With DFT (LDA), we obtain for wurtzite AlN(10-10) in No. 186 (thickness t = 10.7 Å) a calculated band gap of 2.70 eV. When bulk AlN (wurtzite, P63mc) is measured, the band gap is 6.2 eV (298 K).

With DFT (r2SCAN), we obtain for D03 NiFe3 a volume of 11.6 Å³/atom.

Calculations on a two-dimensional crystal of MoSeTe in No. 164 (N = 2 layers) with r2SCAN+D3(BJ) yield a cleavage energy of 0.45 J/m2.

Calculations on TiHf2Se6 in No. 12 with r2SCAN+D3(BJ) yield a volume of 24.1 Å³/atom.

Calculations on a neutral Ti vacancy (site 1 of 3) in Ti3HfO8 in No. 3 (relative to the pure elements, supercell of 24 atoms) with SCAN (remark: doubtful: it includes the strain energy of another functional's geometry) yield a formation energy of 16.15 eV.

Calculations on CoGa3 in P42/mnm with PET-OMat-S (machine-learned potential) yield a volume of 16.0 Å³/atom. When it is measured, the volume is 15.60 Å³/atom (diffraction).

With HSE06@PBE, we obtain for rutile-type SiO2(100) (thickness t = 10.5 Å) an ionization potential of 10.01 eV. Measurements on SiO2 (amorphous) find an ionisation energy of 9.4 eV.

Calculations on Ti2CaSrO6 in No. 225 with DFT (LDA) yield a volume of 11.3 Å³/atom.

With MACE-MPA-0 (machine-learned potential), we obtain for Ni2Si in Pnma a formation energy of -0.56 eV/atom. In the lab, it shows a formation enthalpy of -132 kJ/mol (anti-PbCl2 type, low-temperature form, 298 K).

Calculations on In4AsP3 in P-43m with DFT (LDA) (remark: doubtful: it includes the strain energy of another functional's geometry) yield a formation energy of -0.18 eV/atom.

Calculations on a two-dimensional crystal of SnO2 in No. 186 (N = 3 layers) with r2SCAN+D3(BJ) (remark: doubtful) yield an ionization potential of 8.68 eV. Experimentally, SnO2 (rutile, P42/mnm) has an ionisation energy of 8.5 eV.

Calculations on In2PSb(11-20) in No. 160 (thickness t = 6.6 Å) with DFT-PBE yield an ionization potential of 4.82 eV.

With DFT-PBE, we obtain for the (11-20) surface of CuMnSe2 in R-3m (7.4 Å film) a surface energy of 0.47 J/m2.

Calculations on a neutral N vacancy (site 4 of 5) in In6N5P in P3m1 (36-atom cell) with DFT-PBEsol yield a mean outward shift of the defect site's first shell of neighbours of -0.073 Å and a largest shift of a host atom of 0.108 Å.

Calculations on LuRbOS(11-20) in No. 160 (thickness t = 7.4 Å) with DFT-PBE yield an electron affinity of 1.82 eV.

With DFT-PBEsol, we obtain for a neutral Si vacancy (site 1 of 2) in GeSi2N4 in No. 11 (relative to the pure elements, supercell of 28 atoms) (remark: doubtful: it includes the strain energy of another functional's geometry) a formation energy of 11.73 eV.